Formula & Symmetry & System & Theory & Result & measured \\
\hline
monoclinic GeSi$_{2}$N$_{4}$ & Pm & Al replacing Si (site 4 of 4), 1/8 substitution & DFT-PBE & lattice parameter along the a axis 7.861 Å; cell length b 2.996 Å; c lattice constant 7.854 Å; average nearest-neighbor distance at the 4-coordinate dopant site 1.855 Å; relative change in volume per atom 1.772 % & - \\
orthorhombic ZrTiSi$_{4}$ & F222 & Hf replacing Zr, doped with 16.7% hafnium & DFT-PBE & lattice parameter along the a axis 4.961 Å; cell length b 8.494 Å; c lattice constant 8.799 Å; average nearest-neighbor distance at the 10-coordinate dopant site 2.762 Å; relative change in volume per atom -0.328 % & - \\
trigonal SnSi$_{2}$ & P3m1 & Sb replacing Sn (site 1 of 2), doped with 25% antimony & DFT-PBEsol & lattice parameter along the a axis 4.116 Å; c lattice constant 10.05 Å; average nearest-neighbor distance at the 4-coordinate dopant site 2.591 Å; relative change in volume per atom 0.169 % & - \\
trigonal Y$_{2}$Sc$_{3}$GaN$_{6}$ & P3m1 & Sr replacing Y (site 2 of 2), 1/8 substitution & DFT-PBEsol & lattice parameter along the a axis 3.253 Å; c lattice constant 15.73 Å; average nearest-neighbor distance at the 6-coordinate dopant site 2.475 Å; relative change in volume per atom 0.896 % & - \\
monoclinic WMo$_{3}$S$_{5}$Se$_{3}$ & Pm & As replacing Se (next to 3 Mo), 1/6 substitution & PBE+D3(BJ) & lattice parameter along the a axis 5.547 Å; cell length b 3.208 Å; c lattice constant 12.16 Å; average nearest-neighbor distance at the 3-coordinate dopant site 2.535 Å; relative change in volume per atom -1.238 % & - \\
CuZnO2 & Pmma & - & DFT-PBEsol & lattice parameter along the a axis 5.485 Å; cell length b 5.498 Å; c lattice constant 3.378 Å & - \\
monoclinic NbWMoS$_{6}$ & Cm & - & PBE+D3(BJ) & lattice parameter along the a axis 11.89 Å; cell length b 3.211 Å; c lattice constant 9.470 Å; crystal density 5.961 g/cm³; average nearest-neighbor distance 2.407 Å; conventional unit-cell parameter β 119.4 ° & - \\
cubic In & Im$\bar{3}$m & substitutional Cd, 1/32 substitution & DFT-PBE & lattice parameter along the a axis 3.806 Å; average nearest-neighbor distance at the 8-coordinate dopant site 3.247 Å; relative change in volume per atom -0.464 % & - \\
monoclinic IrPd$_{2}$Ni$_{5}$Si$_{8}$ & Pm & - & DFT-PBE & lattice parameter along the a axis 5.324 Å; cell length b 3.402 Å; c lattice constant 11.73 Å; conventional unit-cell parameter β 90.27 ° & - \\
TiO$_{2}$(B) & C2/m & - & DFT-PBE & lattice parameter along the a axis 12.27 Å; cell length b 3.755 Å; c lattice constant 6.625 Å; conventional unit-cell parameter β 107.0 ° & a = 12.197, b = 3.754, c = 6.535 Å (on the paper's own axes) \\
trigonal HfO$_{2}$ & P$\bar{3}$m1 & - & PBE+D3(BJ) & lattice parameter along the a axis 3.227 Å; c lattice constant 4.635 Å & - \\
orthorhombic AuCuSn$_{2}$ & Pnnm & - & DFT-PBEsol & lattice parameter along the a axis 5.225 Å; cell length b 7.285 Å; c lattice constant 4.300 Å; crystal density 10.10 g/cm³; average nearest-neighbor distance 2.670 Å; shortest interatomic distance 2.612 Å & - \\
monoclinic Mo$_{3}$S$_{4}$SeTe & Cm & - & r2SCAN+D3(BJ) & lattice parameter along the a axis 13.06 Å; cell length b 3.252 Å; c lattice constant 9.973 Å; crystal density 5.840 g/cm³; average nearest-neighbor distance 2.444 Å; conventional unit-cell parameter β 123.3 ° & - \\
GeSSe & - & atomically thin sheet & DFT-PBE & lattice parameter along the a axis 3.541 Å; thickness d from the bottommost to the topmost atom 2.906 Å & - \\
MoNiSi & F-43m & Pd substituting for Ni, 1 in 8 & DFT-PBE & lattice parameter along the a axis 5.636 Å; average nearest-neighbor distance at the 8-coordinate dopant site 2.649 Å; relative change in volume per atom 1.713 % & - \\
tetragonal Al$_{5}$P$_{3}$Sb$_{2}$ & I$\bar{4}$m2 & Zn replacing Al (site 2 of 3), doped with 20% zinc & DFT-PBEsol & lattice parameter along the a axis 3.941 Å; c lattice constant 30.11 Å; average nearest-neighbor distance at the 4-coordinate dopant site 2.384 Å; relative change in volume per atom -1.291 % & - \\
hexagonal Zn$_{2}$Mn$_{3}$O$_{8}$ & P6$_{3}$mc & Ag replacing Zn (4-fold site), 1/4 substitution & DFT-PBE & lattice parameter along the a axis 5.812 Å; c lattice constant 9.677 Å; average nearest-neighbor distance at the 4-coordinate dopant site 2.118 Å; relative change in volume per atom 3.289 % & - \\
HfSiO4 & I41/amd & - & DFT-PBEsol & lattice parameter along the a axis 6.581 Å; c lattice constant 5.965 Å; crystal density 6.956 g/cm³; average nearest-neighbor distance 1.711 Å; average distance between Hf and its 8 nearest neighbours 2.184 Å & a = 6.572, c = 5.963 Å (hafnon (zircon type), synthetic), density 6.97 g/cm³ (zircon type (hafnon), synthetic) \\
monoclinic TiTaGe$_{2}$Si$_{2}$ & C2 & Sc replacing Ta, 1/6 substitution & DFT-PBEsol & lattice parameter along the a axis 4.902 Å; cell length b 8.424 Å; c lattice constant 4.990 Å; average nearest-neighbor distance at the 14-coordinate dopant site 2.897 Å; relative change in volume per atom 0.804 % & - \\
hexagonal WMoSe$_{4}$ & P$\bar{6}$m2 & at a (0001) biaxial strain of +0.75% & PBE+D3(BJ) & lattice parameter along the a axis 3.301 Å; c lattice constant 12.70 Å & - \\
C & Fd-3m & N substituting for C, 1 in 54 & DFT-PBE & lattice parameter along the a axis 3.578 Å; average nearest-neighbor distance at the 4-coordinate dopant site 1.605 Å; relative change in volume per atom 0.365 % & - \\
B1 YN & - & - & DFT-PBE & lattice parameter along the a axis 4.905 Å; crystal density 5.794 g/cm³; average nearest-neighbor distance 2.452 Å; shortest interatomic distance 2.452 Å & a = 4.877 Å (diffraction), density 5.89 g/cm³ (X-ray density) \\
hcp Au & P63/mmc & Ni substituting for Au, 1 in 36 & DFT-PBEsol & lattice parameter along the a axis 2.830 Å; c lattice constant 4.862 Å; average nearest-neighbor distance at the 12-coordinate dopant site 2.828 Å; relative change in volume per atom -0.987 % & - \\
Ga5P4Sb & Cm & - & DFT-PBE & lattice parameter along the a axis 6.916 Å; cell length b 3.995 Å; c lattice constant 16.52 Å; crystal density 4.368 g/cm³; average nearest-neighbor distance 2.407 Å; average distance between Sb and its 4 nearest neighbours 2.596 Å & - \\
monoclinic W$_{3}$MoSi$_{8}$ & P2/m & Hf replacing W (site 1 of 2), 1/6 substitution & DFT-PBEsol & lattice parameter along the a axis 4.556 Å; cell length b 4.547 Å; c lattice constant 7.880 Å; average nearest-neighbor distance at the 10-coordinate dopant site 2.652 Å; relative change in volume per atom 1.992 % & - \\
orthorhombic SbSeI & Pnma & - & PBE+D3(BJ) & lattice parameter along the a axis 8.628 Å; cell length b 4.110 Å; c lattice constant 10.39 Å; crystal density 5.907 g/cm³; average nearest-neighbor distance 2.819 Å; average distance between Se and its 3 nearest neighbours 2.750 Å & a = 8.708, b = 4.131, c = 10.422 Å (on the paper's own axes), density 5.88 g/cm³ (298 K, X-ray) \\
orthorhombic Re$_{3}$MoO$_{12}$ & Cmmm & - & DFT (LDA) & lattice parameter along the a axis 7.509 Å; cell length b 15.03 Å; c lattice constant 3.751 Å & - \\
orthorhombic Li$_{2}$AgSb & Cmcm & Ge replacing Sb, 1/8 substitution & DFT-PBE & lattice parameter along the a axis 8.096 Å; cell length b 7.243 Å; c lattice constant 5.537 Å; average nearest-neighbor distance at the 10-coordinate dopant site 2.867 Å; relative change in volume per atom -2.110 % & - \\
trigonal Zr$_{2}$VN$_{3}$ & P$\bar{3}$m1 & - & DFT-PBE & lattice parameter along the a axis 3.178 Å; c lattice constant 15.13 Å & - \\
tetragonal Ga$_{2}$AsN & P$\bar{4}$m2 & - & DFT-PBEsol & lattice parameter along the a axis 3.590 Å; c lattice constant 5.091 Å; crystal density 5.779 g/cm³; average nearest-neighbor distance 2.133 Å; average distance between Ga and its 2 nearest neighbours 2.055 Å & - \\
tetragonal WGeSi & I4mm & Sb replacing Ge, doped with 11.1% antimony & DFT-PBEsol & lattice parameter along the a axis 3.273 Å; c lattice constant 8.092 Å; average nearest-neighbor distance at the 10-coordinate dopant site 2.732 Å; relative change in volume per atom 1.954 % & - \\
cubic Li$_{3}$NbS$_{4}$ & P$\bar{4}$3m & - & DFT-PBEsol & lattice parameter along the a axis 6.038 Å; crystal density 1.825 g/cm³; average nearest-neighbor distance 2.360 Å; average distance between S and its 4 nearest neighbours 2.456 Å & Li3NbS4 (rock salt): density 2.92 g/cm³ (powder, mechanochemically prepared, may contain amorphous phase, gas pycnometry) \\